Calculated properties

| compound | symmetry | system | functional | remark | result | expt. |
|---|---|---|---|---|---|---|
| Cu3O2(BO3) | No. 14 | - | r²SCAN+U | - | K0 79 GPa | - |
| NaCaFe2Te4 | No. 10 | double counting: fixed, bands: pbesol, kelvin: 600 | PBEsol+DMFT at 600 K with a fixed double counting | - | magnetic-ion PDOS normalized to the total DOS at the poorer DMFT gap edge (0 when the gap is absent or determined by a wide band) 0.00 %; DMFT average long-lived local moment per Fe atom 3.09 μB | - |
| ZnIn2SnO6 | No. 73 | - | r²SCAN+rVV10 | - | formation energy from the elements -1.84 eV/atom | - |
| MgPtMoO6 | No. 2 | - | r²SCAN+rVV10 | - | cell volume per atom 10.7 Å³/atom | - |
| ScGaHfO5 | No. 2 | - | DFT (r2SCAN) | - | cell volume per atom 12.6 Å³/atom | - |
| (0001)-oriented BiHg3SeS3Br surface | No. 186 | alternative slab cut | r²SCAN+rVV10 | may be polar | surface energy σ 0.36 J/m² | - |
| Tl2Ni2O7 | Fd-3m | (331) surface, no spin | DFT (r2SCAN) | may be polar | surface energy σ 1.26 J/m² | - |
| W9C | C2/m | - | DFT (r2SCAN) | - | formation energy from the elements 0.05 eV/atom | - |
| SrCaScO3Cl | No. 129 | - | hybrid DFT (HSE06) | - | calculated lowest direct bandgap 5.86 eV | - |
| GdFeO3-type LaTiO3 | - | - | r²SCAN+U | - | cell volume per atom 12.6 Å³/atom | volume 12.52 Å³/atom (diffraction) |
| Ru2WO6 | No. 136 | - | r²SCAN+U | - | calculated density 8.27 g/cm³; energy relative to competing phases 52 meV atom⁻¹; total DOS at the Fermi energy 0.07 per eV per atom | - |
| ZnNi3O4 | P4/mmm | - | r²SCAN+U | - | highest magnetic moment on any atom 1.66 μB; Js 0.00 T; ferromagnetic stabilization energy relative to the lowest competing magnetic order -106 meV per magnetic atom | - |
| FeCuAsI | No. 11 | - | r²SCAN+rVV10 | - | calculated density 6.59 g/cm³; energy relative to competing phases 148 meV atom⁻¹; cohesive energy of the solid 3.44 eV/atom; total DOS at the Fermi energy 0.33 per eV per atom | - |
| (411)-oriented TiO2 surface | No. 122 | - | DFT (r2SCAN) | perhaps lowered by a distortion | surface energy σ 0.94 J/m² | TiO2 (rutile, P42/mnm): mean surface energy 2.2 J/m² (calorimetry) |
| Ta6Co6Si | No. 166 | - | DFT (r2SCAN) | - | calculated density 13.12 g/cm³; energy relative to competing phases 171 meV atom⁻¹; cohesive energy of the solid 6.36 eV/atom; total DOS at the Fermi energy 0.32 per eV per atom | - |
| Ti2GaSi | No. 38 | - | DFT (r2SCAN) | - | formation energy from the elements -0.64 eV/atom | - |